First-principles data

Sr3V2O8 [R-3m], Sc substituting for Sr (6-fold site), 1 in 12 by optPBE-vdW => calculated widest gap near the Fermi level 3.432 eV, calculated gap between filled and empty levels 0.000 eV [observed: undoped Sr3V2O8 (R-3m): optical gap 3.75 eV (powder, diffuse reflectance edge)]
K₄CdCl₆ (potassium cadmium chloride) [R3̄c, no. 167], Zn substitutional on Cd, 1 in every 4 substituted by vdW-DF2 => calculated widest gap near the Fermi level 4.126 eV, calculated gap between filled and empty levels 4.126 eV
P1 Si1, Ge substitutional on Si in a sheet, 1 in every 32 substituted by HSE06 => calculated widest gap near the Fermi level 2.105 eV, calculated gap between filled and empty levels 2.105 eV
Ba4 P1 S7 Te2 [P1, no. 1], large pair separation by BEEF-vdW => calculated widest gap near the Fermi level 0.714 eV, calculated gap between filled and empty levels 0.714 eV
chalcopyrite ZnSnAs2 [I-42d], Zr substituting for Sn, 1 in 8 by HSE06 => calculated widest gap near the Fermi level 1.010 eV, calculated gap between filled and empty levels 1.010 eV [observed: undoped ZnSnAs2 (I-42d): band gap 0.7 eV (polycrystal, thermal gap from Arrhenius slope of high-temperature conductivity)]
MnIn₂HfO₆ (manganese indium hafnium oxide) [R3, no. 146], neutral Hf-on-Mn antisite, 40 atoms per supercell by PBEsol0 => calculated widest gap near the Fermi level 2.129 eV, calculated gap between filled and empty levels 2.129 eV, net spin moment of the cell 15 μB, largest spin moment on one atom 4.565 μB
Al2 Ca1 S2 Se2 [Cccm, no. 66] by DD-PBE0 => calculated widest gap near the Fermi level 4.709 eV, calculated gap between filled and empty levels 4.709 eV
Sr3CaO4 [Pm-3m] by HSE06 => calculated widest gap near the Fermi level 4.863 eV, calculated gap between filled and empty levels 4.863 eV
ZnN6 [C2], F substituting for N (site 4 of 8), 2.78% F by DSH => calculated widest gap near the Fermi level 5.818 eV, calculated gap between filled and empty levels 5.818 eV, net spin moment of the cell 2 μB, largest spin moment on one atom 0.622 μB
Ag2 Cd1 S1 Se3 Sn1 [Cm, no. 8], I substitutional on Se (site 2 of 2), 1 in every 12 substituted by HSE06 (remark: doubtful: a missing or small moment may come from starting with too little spin, or none) => calculated widest gap near the Fermi level 0.571 eV, calculated gap between filled and empty levels 0.000 eV
Ge1 S3 Tl2 [P1̄, no. 2], Nb substitutional on Ge, 1 in every 6 substituted by HSE06 => calculated widest gap near the Fermi level 1.449 eV, calculated gap between filled and empty levels 1.449 eV, net spin moment of the cell 1 μB, largest spin moment on one atom 0.531 μB [observed: undoped Ge1 S3 Tl2 (P-1): band gap 2.3 eV]
B1 P1 Si2 [I4̄2d, no. 122], Al substitutional on B, 1 in every 10 substituted by HSE06 => calculated widest gap near the Fermi level 0.901 eV, calculated gap between filled and empty levels 0.901 eV